First-principles data

compound & space group & system & observed & functional & theoretical smallest direct gap [eV] \\
\hline
monoclinic SrC2 & - & uniaxial [001] strain of -3% & - & PBE0@PBE & 4.623 \\
Cu2InGaO4 & P-3m1 & - & - & AM05 & 1.013 \\
AlGaInSb3 & No. 44 & - & - & PBE & 0.239 \\
H2CdO2 & - & sheet & - & HSE06@PBE & 3.864 \\
Ta2O5 & No. 25 & biaxial ε_∥ = -1.6%, (001) plane & unstrained Ta2O5 (Amm2): band gap 4.0 eV (powder, diffuse reflectance) & LDA & 2.639 \\
GaInPAs & No. 160 & - & - & r2SCAN+D3(BJ) & 0.384 \\
Sn2CaSrO6 & No. 123 & - & - & PBE0@PBE & 5.030 \\
MgGe3Zn2O6 & No. 156 & lattice fixed to that of MgSn3Zn2O6 & - & HSE06 & 2.173 \\
4H-SnSe2 & P63mc & - & SnSe2 (CdI2 type, P-3m1): smallest direct gap 1.62 eV (single crystal, 300 K, forbidden direct transitions, optical absorption edge) & r2SCAN & 1.028 \\
Ge2Sc2Te5 & No. 164 & uniaxially strained by +1.5% along [0001], zero transverse strain & - & B3LYP & 1.615 \\
hexagonal delafossite ScCuO2 & - & - & ScCuO2 (3-layer polytype, R-3m): optical gap 3.88 eV (powder, UV-vis absorption spectra) & HSEsol & 3.821 \\
ilmenite NbLiO3 & - & under 12 GPa & NbLiO3 (R3c) at ambient pressure: smallest direct gap 4.0 eV (single crystal, 298 K, direct transition) & GW (G0W0@PBE) & 5.608 \\
AlYBN3 & No. 156 & - & - & PBE & 1.921 \\
AgAlAs2P2 & C2 & at 0.5 GPa & - & WC & 1.148 \\
AlInSb2 & P-4m2 & - & - & PBE & 0.718 \\
Ge7Si & No. 12 & - & - & GFN1-xTB (tight binding) & 0.149 \\